* BaSrHfTiO6 [F-43m]: DFT-PBE bulk modulus 162 GPa
* PbAl2HfO6 [P-3m1]: SevenNet-l3i5 (machine-learned potential) bulk modulus 147 GPa
* HgZnGa4S8 [C2]: PET-OMAD-S (machine-learned potential) bulk modulus 44 GPa
* KLaHf2O6 [Fm-3m]: DFT-r2SCAN bulk modulus 180 GPa
* InGa2P3 [I-4m2]: GFN1-xTB (tight binding) bulk modulus 72 GPa
* Cd3HgZn2Te6 [P3m1]: PET-MAD-S 1.6 (machine-learned potential) bulk modulus 40 GPa
* Al: r2SCAN+rVV10 bulk modulus 94 GPa [lab value: bulk modulus 70 GPa (typical value)]
* Bi4Se3Te3 [Pm]: MACE-MPA-0+D3(BJ) (machine-learned potential) bulk modulus 30 GPa
* calcite-type CdCO3: DFT-PBE bulk modulus 89 GPa [lab value: bulk modulus 97 GPa (calcite structure, powder, 300 K, high-pressure energy-dispersive XRD)]
* zinc-blende MgO: DFT-r2SCAN bulk modulus 130 GPa [lab value: MgO (Fm-3m): bulk modulus 163.1 GPa (experimental value quoted from Sinogeikin and Bass)]
* AlN [P-6m2]: rev-vdW-DF2 bulk modulus 104 GPa [lab value: AlN (wurtzite, P63mc): bulk modulus 202 GPa]
* Fe2Co4CdSi [R-3m]: PET-OMat-S (machine-learned potential) bulk modulus 179 GPa
* Li2NbBiO6 [R3]: SevenNet-l3i5 (machine-learned potential) bulk modulus 68 GPa
* Co2FeZn [P4/mmm]: MACE-MPA-0 (machine-learned potential) bulk modulus 169 GPa
* NdMo6Te8 [R-3]: PET-OMat-S (machine-learned potential) bulk modulus 57 GPa
* CoPdMn [P-3m1]: MACE-MPA-0 (machine-learned potential) (remark: not the ground state) bulk modulus 118 GPa
* fluorite-type SrCl2: MACE-MPA-0 (machine-learned potential) bulk modulus 37 GPa [lab value: bulk modulus 34.3 GPa]
* L12 LuAl3, in the unit cell of LuGa3: PET-OMAD-S (machine-learned potential) bulk modulus 75 GPa
* rock-salt ZnO [Fm-3m]: PET-OMat-S (machine-learned potential) bulk modulus 160 GPa [lab value: bulk modulus 202.5 GPa (powder, 300 K, high-pressure X-ray diffraction)]
* Al2AsBi [P-4m2]: DFT-PBEsol bulk modulus 54 GPa
* W2MoSi6 [C222]: optB88-vdW bulk modulus 198 GPa
* Hf5Zr2N7 [C2/m]: PET-OMAD-S (machine-learned potential) bulk modulus 259 GPa
* LiFeSnO4 [I-4m2]: SevenNet-0 (machine-learned potential) bulk modulus 110 GPa
* TiCo [Pm-3m]: vdW-DF-cx bulk modulus 185 GPa [lab value: bulk modulus 154 GPa]
* face-centered cubic Hf: DFT-PBEsol bulk modulus 109 GPa [lab value: Hf (hcp, P63/mmc): bulk modulus 109 GPa (polycrystal, 298 K)]
* Sn4Ge3Pb3 [Imm2]: MACE-MPA-0 (machine-learned potential) bulk modulus 33 GPa
* WMoS2Se2 [P-6m2]: GFN1-xTB (tight binding) (remark: doubtful: it relaxed to a cell whose proportions differ from the given one's by over 8%) bulk modulus 55 GPa
* IrAl [Pm-3m], in the unit cell of CoAl: DFT-PBEsol bulk modulus 515 GPa
* TiCo6Ge4Si2 [P-6m2]: PET-OMat-S (machine-learned potential) bulk modulus 179 GPa
* W3Al [Pm-3n]: DFT-r2SCAN bulk modulus 268 GPa
* WSSe [P-3m1]: optB88-vdW bulk modulus 53 GPa
* Sn2SSe [Pmc21]: DFT (LDA) bulk modulus 41 GPa